First-principles data

Calculations on rock-salt calcium sulfide with PBEsol (remark: without LO-TO splitting) yield a highest-frequency Γ mode without LO–TO splitting of 231 1/cm. In the lab, it shows a highest zone-centre phonon of 232 cm⁻¹ (infrared spectroscopy).

With PBEsol, we obtain for ordered Hf0.25Zr0.75C in #221 a speed of sound (longitudinal, polycrystalline) of 7.601 km/s, a shear sound speed (polycrystalline) of 4.621 km/s and a Debye temperature from elastic constants of 653.1 K.